At the DFT-PBEsol level, monoclinic BaBiO3 (space group C2/m) shows an electronic DOS in a window of about ±0.4 eV centered on the Fermi energy of 0.066 states/eV per atom.

According to DFT (r2SCAN), L10 NiFe (space group P4/mmm) (at 15 GPa) has a net spin moment of 1.7 μB per atom. In the lab, NiFe (alloy, Fm-3m) at ambient pressure shows a saturation moment per atom of 1.64 μB (magnetic induction).